Computed values

BeWCl5 in C2/m
functional: r2SCAN+U+rVV10
atomic volume: 26.0 Å³/atom

Cu<sub>3</sub>SbSe<sub>3</sub> in #148
functional: r2SCANh
computed band gap: 1.27 eV
expt.: Cu3SbSe3 (Pnma): band gap = 0.95 eV (powder, 295 K, optical absorption edge)

AuBr<sub>6</sub>CuRb<sub>2</sub> in #139
functional: r2SCAN+rVV10
atomic volume: 30.2 Å³/atom

B<sub>4</sub>LuO<sub>12</sub>Sc<sub>3</sub> in #155
functional: r2SCAN meta-GGA
atomic volume: 10.7 Å³/atom

Br<sub>3</sub>Li<sub>5</sub>O in #44
functional: GGA-PBE
E<sub>f</sub>: -1.63 eV/atom

ClORh in #59, orbitals: Cl O Rh
functional: r2SCAN+rVV10
Rh-d weight at the VBM (freestanding layer): 55 %
Cl s-projected share of the lowest unoccupied states of the isolated monolayer: 0.0 %
monolayer CBM Cl(p) fraction: 15 %
O s-projected share of the lowest unoccupied states of the isolated monolayer: 10 %
monolayer CBM O(p) fraction: 1 %
Rh s-projected share of the lowest unoccupied states of the isolated monolayer: 0.0 %

BaIn<sub>2</sub>Mg<sub>2</sub>N<sub>4</sub> in #12
functional: r2SCAN meta-GGA
net spin moment: 0.00 μB per atom

BaO<sub>4</sub>SrTi in #12
functional: DD-r2SCANH with spin-orbit coupling
DD-r2SCANH minimum direct gap minus fundamental gap: 0.31 eV